First-principles data

formula & space group & case & functional & average volume per atom [Å3/atom] & experiment \\
\hline
tetragonal PbSn2Si5 & P-42m, #111 & - & DFT (r2SCAN) & 25.8 & - \\
trigonal Al2GaY3N6 & P3m1, #156 & - & MACE-MPA-0 (machine-learned potential) & 14.6 & - \\
orthorhombic AlAg & Pmma, #51 & - & PET-OMAD-S (machine-learned potential) & 16.1 & AlAg (R-3m): volume = 17.18 Å³/atom (diffraction) \\
trigonal Ga2Ni2ScLa & P-3m1, #164 & - & MACE-MPA-0 (machine-learned potential) & 18.8 & - \\
wurtzite beryllium monosulfide & - & - & PET-OMat-S (machine-learned potential) & 14.5 & - \\
Bi5SbAs3Se3 & Cm & - & DFT (r2SCAN) & 27.4 & - \\
monoclinic ZrYSb2 & C2/m, #12 & - & vdW-DF3-opt1 & 26.3 & - \\
cubic In4P3Bi & P-43m, #215 & - & DFT-PBEsol & 28.2 & - \\
Ti4NiZn & P4/mmm & - & LAK & 15.9 & - \\
tetragonal FeTa3 & P4/mmm, #123 & - & hybrid DFT (HSE06) & 16.7 & - \\
A15 IrTi3 & - & - & r²SCAN+SOC & 15.6 & volume = 15.64 Å³/atom (diffraction) \\
rhombohedral Hg7Se5Te2 & R-3m, #166 & - & DFT-PBEsol & 24.0 & - \\
orthorhombic AuAgBaSe2 & Cmme, #67 & - & DFT-PBEsol & 24.4 & - \\
trigonal Al3GaIn2Sb6 & P31m, #157 & - & DFT (r2SCAN) & 31.1 & - \\
orthorhombic Zn2Sr3O5 & Immm, #71 & - & DFT-PBEsol & 14.2 & - \\
rhombohedral Cd3SnSSe3 & R3m, #160 & at 1 GPa & SevenNet-l3i5 (machine-learned potential) & 23.6 & - \\